Benchmark for Na3Sc2(PO4)3 (Cc)

Volume: calculated: HSE06 12.76 Å³/atom; r2SCAN 13.07 Å³/atom | expt.: 13.03 Å³/atom (diffraction)